Calculated properties

Crystal; Symmetry; System; Method; Remark; Calculated bandgap energy [eV]; measured
AlN; Fm-3m; (110) surface, 12.9 Å film; PBE; -; 1.16; bulk AlN (hexagonal): band gap 6.2 eV (300 K, direct)
triclinic Ge₂S₃Se; P1, No. 1; -; PBEsol; -; 1.97; -
orthorhombic Ca₂PdCd (010) surface; Amm2, No. 38; 6.2 Å film; PBE; -; 0.00; -
V; Im-3m; (110) surface, 16.7 Å film; PBEsol; -; 0.00; bulk V (Im-3m): band gap 0 eV (a metal, no gap)
monoclinic HfO₂ (001) surface; -; 10.6 Å film; HSE06+D3(BJ); -; 5.85; bulk HfO2 (monoclinic, P21/c): band gap 5.7 eV
monoclinic Sn₂GeSi (010) surface; Cm, No. 8; 5.5 Å film; rSCAN; -; 0.00; -
RbKCl2; P4/mmm; (110) surface, 9.8 Å film; PBE; -; 4.74; -
tetragonal Mn₂Sb (100) surface; P4/nmm, No. 129; 7.7 Å film; PBEsol; not the ground state; 0.00; -
triclinic Zn₄ZrSnSiGeN₈; P1, No. 1; -; HSE06; -; 3.05; -
β-Cu₂HgI₄; -; -; PBEsol; -; 0.56; Cu2HgI4 (I-42m): band gap 1.96 eV (film, optical measurement)
orthorhombic Ta₂O₅ (010) surface; Pmmn, No. 59; 13.1 Å film; PBE0@PBE; -; 3.51; bulk Ta2O5 (phase not stated): band gap 3.9 eV
KNaI2; R-3m; (11-20) surface, 4.7 Å film; HSEsol; -; 4.61; -
SnGeSSe3; -; sheet; HSE06; -; 0.97; -
alpha-cristobalite AlPO₄; -; -; HSE06; -; 7.38; AlPO4 (phase not stated): optical gap 8.1 eV
As2S2Te; I41md; -; PBE0@PBE; -; 2.62; -
tetragonal TiZrO₄; P4̄2₁m, No. 113; -; PBE; -; 2.26; TiZrO4 (alloy, Pbcn): band gap 3.65 eV (diffuse reflectance at room temperature)